DFT results

MgYTl [P-62m] by SevenNet-0 (machine-learned potential) => atomic volume 26 A^3/atom [lab value: volume 24.92 Å³/atom (diffraction)]
InGaS2 [I4/mcm] by DFT (PBEsol) => atomic volume 22 A^3/atom